Simulation summary

Pb5S2Se3 (space group R-3m) by HISS+SOC => theoretical E_g^dir 0.352 eV
Rb2HOCl (space group P2_1/m) by r²SCAN+D3(BJ)-ATM => formation energy per atom -1.78 eV per atom
ordered Ba0.5Sr0.25Ca0.25 (space group Cmmm) by HSE06 hybrid DFT (remark: doubtful) => mean Fermi speed 2.433 10⁵ m/s
CdAs2 (space group I4122), +0.8% uniaxial strain along [001] by HSE06 hybrid DFT => theoretical E_g^dir 1.457 eV, energy relative to the unstrained structure 0.369 meV atom⁻¹, stress along the uniaxial loading direction (positive for tension) 0.558 GPa
C15 ZrCr2 (space group Fd-3m) by SG4 => atomic volume 14.7 Å³/atom [expt.: volume 15.65 Å³/atom (diffraction)]
GeSi10C (space group P3m1), -1% biaxial strain in the (0001) plane by LAK => atomic volume 18.7 Å³/atom
La5LuBi2O6 (space group Cm) by r2SCAN meta-GGA => theoretical density 7.510 g/cm3, mean NN distance 2.466 angstrom, unit-cell parameter a 13.84 angstrom, lattice constant b 4.134 angstrom, unit-cell parameter c 12.29 angstrom, lattice angle β of the conventional cell 119.5 deg
Al3P2As (space group C2/m) by DFT (PBEsol) (remark: doubtful) => average high-frequency dielectric constant 13.08, directionally averaged lattice thermal conductivity κ_L at room temperature 25.13 W/m·K, isotropic average of the lattice thermal conductivity tensor at room temperature in the absence of isotopic disorder 25.13 W/m·K, directionally averaged long-wavelength refractive index 3.617
Be2Cd3S3Te2 (space group R3m) by r2SCAN meta-GGA => lowest zone-center optical phonon frequency (negative if imaginary) 26.84 1/cm
Sr2Zn2OSe2F2 (space group I4/mmm), lattice fixed to that of Ba2Zn2OSe2F2 by r2SCAN meta-GGA (remark: without LO-TO splitting) => maximum zone-center phonon frequency (no LO-TO splitting) 329 1/cm
InAl4N2P3 (space group R3m) by PBEsol+D3(BJ) (remark: doubtful: it includes the strain energy of another functional's geometry) => formation energy per atom -0.49 eV per atom
ordered TiPtSi0.25Ge0.75 (space group P-43m) by DFT (PBEsol) => atomic volume 17.1 Å³/atom
TiMo4Al3 (space group I4/mmm) by DFT (PBEsol) (remark: doubtful: the cell is unstable against strain in DFT) => single-crystal elastic constant C11 189.0 GPa, single-crystal elastic constant C12 266.4 GPa, single-crystal elastic constant C13 124.8 GPa, single-crystal elastic constant C33 296.2 GPa, single-crystal elastic constant C44 81.56 GPa
InGaAsP (space group R3m) by DFT (PBEsol) => formation energy per atom -0.11 eV per atom
Sc2RuIn (space group P4/mmm), under an applied pressure of 4.5 GPa by r2SCAN meta-GGA (remark: without LO-TO splitting) => maximum zone-center phonon frequency (no LO-TO splitting) 312 1/cm
CdP2 (space group Pna2_1) by HSE06 hybrid DFT => theoretical E_gap 2.13 eV [expt.: CdP2 (phase not stated): band gap 2.02 eV]